## orthorhombic indium(I) iodide (Cmcm, No. 63), under 1 GPa
DFT (PBEsol) results
computed lowest direct bandgap: 0.813 eV

## L11 NiCu (R-3m, No. 166)
PET-OMat-S (machine-learned potential) results
mean atomic volume: 11 A^3/atom

## tetragonal In4P3As (I-42m, No. 121)
GFN1-xTB (tight binding) results
compression modulus: 64 GPa

## tetragonal NaSn (P4/mmm, No. 123), lattice parameters set to NaBi values
DFT (r2SCAN) results
computed energy gap: 0.0 eV

## rhombohedral NaNCO (R3m, No. 160)
DFT (PBEsol) results
compression modulus: 27 GPa

## tetragonal potassium tetrafluoroargentate(III) (I4/mcm, No. 140)
optB88-vdW results
mean atomic volume: 17 A^3/atom
lab value: volume = 16.17 Å³/atom (diffraction)

## hcp rhenium, under biaxial strain of +1.5% in the (10-10) plane
PET-MAD-S 1.6 (machine-learned potential) results
mean atomic volume: 15 A^3/atom
lab value: unstrained Re (P63/mmc): volume = 14.71 Å³/atom (diffraction)

## rhombohedral MgZnO2 (R-3m, No. 166), under uniaxial strain of -1.6% in the [1-100] direction
DFT (PBEsol) results
lowest zone-centre optic mode frequency (negative when imaginary): 154.2 cm-1

## Ti2RuCu (P4mm)
PET-OMAD-S (machine-learned potential) results
lowest zone-centre optic mode frequency (negative when imaginary): 151.0 cm-1

## niningerite (magnesium sulfide), under biaxial strain of +2% in the (001) plane, other dimensions fixed
HSE06@PBE results
computed energy gap: 3.7 eV

## cubic ScZnSb (F-43m, No. 216)
PET-OMat-S (machine-learned potential) results
lowest zone-centre optic mode frequency (negative when imaginary): 105.8 cm-1

## WC-type molybdenum phosphide, under 6 GPa
DFT (PBE) results
N(E) within ~0.2 eV of EF: 0.365 states/eV per atom
avg. Fermi velocity vF: 6.530 10⁵ m/s
direction-averaged Drude plasma frequency: 5.676 eV
intraband plasma frequency ωp (E ∥ ab): 5.361 eV
unscreened plasma frequency along c: 6.258 eV
direction-averaged resistivity scaling figure of merit (ρ0λ): 10.93 10⁻¹⁶ Ω m²

## rhombohedral barium carbonate (R3m, No. 160)
HSE06@PBE results
computed lowest direct bandgap: 6.674 eV

## alpha-B (R-3m)
DFT (r2SCAN) results
directional harmonic mean hole mass ⟨1/mh*⟩⁻¹: 0.264 mₑ
lab value: B (β-rhombohedral, R-3m): hole mass = 1.8 m_e

## tetragonal potassium tetrachloropalladate(II) (P4/mmm, No. 123)
DFT (PBEsol) results
ΔHf: -1.4 eV atom⁻¹
lab value: formation enthalpy = -1095 kJ/mol (298.15 K)

## tetragonal Zn2STe (P-4m2, No. 115), under biaxial strain of -1.5% in the (001) plane
PBEsol+D3(BJ)+U results
computed energy gap: 1.1 eV
lab value: unstrained ZnS0.5Te0.5 (alloy): band gap = 2.36 eV

## beta-magnesium silicide
hybrid DFT (HSE06) results
computed energy gap: 0.6 eV
lab value: band gap = 0.77 eV (antifluorite, 0 K)

## anhydrite (calcium sulfate)
DFT (r2SCAN) results
mean atomic volume: 13 A^3/atom
lab value: volume = 12.72 Å³/atom (diffraction)

## NiCu3 (P-6m2)
DFT (PBEsol) results
N(E) within ~0.2 eV of EF: 0.515 states/eV per atom
avg. Fermi velocity vF: 5.417 10⁵ m/s
direction-averaged Drude plasma frequency: 6.388 eV
intraband plasma frequency ωp (E ∥ ab): 6.716 eV
unscreened plasma frequency along c: 5.675 eV
direction-averaged resistivity scaling figure of merit (ρ0λ): 7.241 10⁻¹⁶ Ω m²

## hexagonal Ta2MoN3 (P-62m, No. 189)
MACE-MPA-0 (machine-learned potential) results
mean atomic volume: 11 A^3/atom

## CsCl-type CaPd (Pm-3m)
DFT (PBE) results
Debye temperature (elastic): 233.1 K

## rocksalt rubidium bromide
DFT (PBE) results
electron effective mass: 0.39 mₑ

## hcp cadmium (P6_3/mmc, No. 194)
DFT (r2SCAN) results
mean atomic volume: 22 A^3/atom
lab value: volume = 21.59 Å³/atom (diffraction)

## L12 AgPd3
PET-OMAD-S (machine-learned potential) results
mean atomic volume: 15 A^3/atom

## cubic Li2PtIn (F-43m, No. 216)
DFT (LDA) results
N(E) within ~0.2 eV of EF: 0.344 states/eV per atom
avg. Fermi velocity vF: 9.004 10⁵ m/s

## ε-FeSi (P213), at 16 GPa
DFT (PBEsol) results
remark: without LO-TO splitting
top zone-centre optical mode: 525 cm-1
lab value: FeSi (cubic B20, P213) at ambient pressure: highest zone-centre phonon = 454 cm⁻¹ (single crystal, 4 K, far-infrared reflectivity)

## rocksalt calcium telluride (Fm-3m, No. 225)
PET-OMAD-S (machine-learned potential) results
shear modulus (VRH average): 25.65 GPa
modulus of elasticity (Hill average): 63.93 GPa
elastic constant C11: 95.42 GPa
elastic constant C12: 15.30 GPa
elastic constant C44: 18.88 GPa
Poisson's ratio (Hill): 0.246

## AlB2-type vanadium diboride (P6/mmm, No. 191), under 15 GPa
DFT (r2SCAN) results
ρab (phonon-limited, 300 K): 7.384 μΩ-cm
phonon-induced electrical resistivity in the c direction at room temperature: 5.247 μΩ-cm
λ: 0.296
electronic MFP λe (T = 300 K): 11.45 nm
lab value: VB2 (AlB2 type, P6/mmm) at ambient pressure: resistivity = 16 μΩ cm (293 K); VB2 (P6/mmm) at ambient pressure: resistivity = 23 μΩ cm (298 K)

## rocksalt lithium fluoride, under 15 GPa
DFT (PBE) results
Poisson's ratio (Hill): 0.247
speed of sound (longitudinal, polycrystalline): 8.683 km s⁻¹
vt (polycrystal): 5.031 km s⁻¹
Debye temperature (elastic): 862.5 K
lab value: LiF (Fm-3m) at ambient pressure: Poisson's ratio = 0.225, transverse speed of sound = 4.31 km/s, Debye temperature = 730 K; LiF (rock salt, Fm-3m) at ambient pressure: longitudinal speed of sound = 7.144 km/s (295 K, adiabatic, Hill average from single-crystal constants, ultrasonic pulse)

## tetragonal ScAl2N3 (I-4m2, No. 119)
DFT (PBEsol) results
computed energy gap: 2.4 eV

## tetragonal Ti2AgAl (I4/mmm, No. 139)
DFT (PBEsol) results
remark: without LO-TO splitting
top zone-centre optical mode: 325 cm-1

## NaCl-type strontium sulfide
DFT (LDA) results
mean atomic volume: 26 A^3/atom
lab value: volume = 27.14 Å³/atom (diffraction)